- SnB2O3F2 (space group P31m): r2SCAN+rVV10 mean atomic volume 10.2 A^3/atom
- pyrite-type manganese diselenide: HSE06 hybrid DFT mean atomic volume 22.4 A^3/atom [observed: volume 22.02 Å³/atom (diffraction)]
- RbSb (space group P2_12_12_1): r2SCAN meta-GGA mean atomic volume 43.4 A^3/atom [observed: volume 42.17 Å³/atom (diffraction)]
- PrB2 (space group P6/mmm): DFT (PBE) mean atomic volume 13.6 A^3/atom
- cobalt(IV) fluoride (CoF4) (space group R-3): r2SCAN+U mean atomic volume 13.0 A^3/atom
- W3CoB (space group Cmcm): r2SCAN meta-GGA mean atomic volume 13.1 A^3/atom
- Pa3Sb4 (space group I-43d): r2SCAN meta-GGA mean atomic volume 27.9 A^3/atom
- Na2NiF4 (space group Cmmm): r2SCAN+rVV10 mean atomic volume 13.1 A^3/atom
- Bi3AlO6 (space group R-3): r2SCAN+D4 mean atomic volume 13.8 A^3/atom
- Ti5GaSb2 (space group I4/mcm): r2SCAN meta-GGA mean atomic volume 17.6 A^3/atom
- NiBe2Ge (space group I4/mmm): r2SCAN meta-GGA mean atomic volume 10.6 A^3/atom
- MgCoGa2 (space group P-421m): DFT (PBE) mean atomic volume 17.2 A^3/atom
- Cu2Ni3O5 (space group R-3m): r2SCAN meta-GGA mean atomic volume 9.1 A^3/atom
- LiMgAuSn (space group F-43m): r2SCAN meta-GGA mean atomic volume 18.2 A^3/atom [observed: volume 16.89 Å³/atom (diffraction)]
- ScCr3S6 (space group R3): r2SCAN meta-GGA mean atomic volume 18.1 A^3/atom
- K4CdAs2 (space group R-3m): r2SCAN+rVV10 mean atomic volume 37.6 A^3/atom [observed: volume 38.42 Å³/atom (diffraction)]